{"formula": "NNbTe", "sg": "No. 129", "case": "compare: mixture", "xc": "GGA-PBE", "volume in PBE [Å³ per atom]": 20.43, "formation energy in PBE [eV per atom]": -0.560, "largest moment on an atom in PBE [μB]": 0.00}
{"formula": "LuNbO₆Pb₂", "sg": "No. 146", "case": "compare: mixture", "xc": "GGA-PBE", "volume in PBE [Å³ per atom]": 14.75, "formation energy in PBE [eV per atom]": -2.284}
{"formula": "CaCl₆LiRh", "sg": "No. 163", "case": "compare: mixture", "xc": "GGA-PBE", "volume in PBE [Å³ per atom]": 23.03, "formation energy in PBE [eV per atom]": -1.483}
{"formula": "CuGeSc", "sg": "No. 189", "case": "compare: elements", "xc": "GGA-PBE", "volume in PBE [Å³ per atom]": 16.41, "formation energy in PBE [eV per atom]": -0.662}
{"formula": "AuCl₃Li₂", "sg": "No. 166", "case": "compare: mixture", "xc": "GGA-PBE", "volume in PBE [Å³ per atom]": 20.64, "formation energy in PBE [eV per atom]": -1.306}
{"formula": "AlNaS₂", "sg": "No. 166", "case": "compare: structure", "xc": "GGA-PBE", "volume in PBE [Å³ per atom]": 18.29, "formation energy in PBE [eV per atom]": -1.184}
{"formula": "C₂CaN₂Pt", "sg": "No. 38", "case": "compare: mixture", "xc": "GGA-PBE", "volume in PBE [Å³ per atom]": 19.34, "formation energy in PBE [eV per atom]": -0.360}
{"formula": "CdPbSe₄Tl₂", "sg": "No. 5", "case": "compare: mixture", "xc": "GGA-PBE", "volume in PBE [Å³ per atom]": 29.07, "formation energy in PBE [eV per atom]": -0.365}
{"formula": "Al₄Nb", "sg": "No. 129", "case": "compare: mixture", "xc": "GGA-PBE", "volume in PBE [Å³ per atom]": 16.17, "formation energy in PBE [eV per atom]": -0.311}
{"formula": "Br₃Cu₂Rb", "sg": "No. 63", "case": "compare: mixture", "xc": "GGA-PBE", "volume in PBE [Å³ per atom]": 30.29, "formation energy in PBE [eV per atom]": -0.780}
{"formula": "CoH₃O₆Te", "sg": "No. 173", "case": "compare: mixture", "xc": "GGA-PBE", "volume in PBE [Å³ per atom]": 9.80, "formation energy in PBE [eV per atom]": -0.932}
{"formula": "O₄RbScSi", "sg": "No. 82", "case": "compare: mixture", "xc": "GGA-PBE", "volume in PBE [Å³ per atom]": 19.52, "formation energy in PBE [eV per atom]": -2.880}
{"formula": "lithium cyanate", "sg": "No. 160", "case": "compare: mixture", "xc": "GGA-PBE", "volume in PBE [Å³ per atom]": 11.39, "formation energy in PBE [eV per atom]": -0.980}
{"formula": "potassium tetrabromoplatinate(II)", "sg": "No. 123", "case": "compare: mixture", "xc": "GGA-PBE", "volume in PBE [Å³ per atom]": 36.00, "formation energy in PBE [eV per atom]": -1.145, "experiment": "formation enthalpy = -923.4 kJ/mol"}
{"formula": "CaN₂Nb₂", "sg": "No. 166", "case": "compare: mixture", "xc": "GGA-PBE", "volume in PBE [Å³ per atom]": 13.76, "formation energy in PBE [eV per atom]": -0.949}
{"formula": "Ruddlesden-Popper barium orthoplumbate", "case": "compare: elements", "xc": "GGA-PBE", "volume in PBE [Å³ per atom]": 18.28, "formation energy in PBE [eV per atom]": -1.971, "experiment": "volume = 17.44 Å³/atom (diffraction)"}